DFT results

| Formula | Symmetry | System | observed | Functional | Result |
|---|---|---|---|---|---|
| MnIn2Ga8HfF36 | C2 | - | - | r2SCAN | bulk modulus B 27 GPa |
| Cu2InGaO4 | P-3m1 | - | - | r2SCAN | net magnetic moment μ 0.00 μB per atom |
| OsGe2 | C2/m | - | - | r²SCAN+rVV10 | cell volume per atom 15.6 Å^3/atom |
| MnRhB2 | P21/c | (210) surface | - | r2SCAN | vacuum work function 4.88 eV |
| UHf3C4 | Cmmm | (201) surface | - | r2SCAN | vacuum work function 3.10 eV |
| Th2NS | R-3m | - | - | r2SCAN | bulk modulus B 141 GPa |
| Al2O3 | P-1 | - | Al2O3 (α, R-3c): band gap = 8.8 eV (direct) | HSE06 | calculated E_gap 6.67 eV |
| Hf3N4 | Pbam | - | Hf3N4 (I-43d): volume = 10.75 Å³/atom (diffraction) | r2SCAN | cell volume per atom 11.9 Å^3/atom |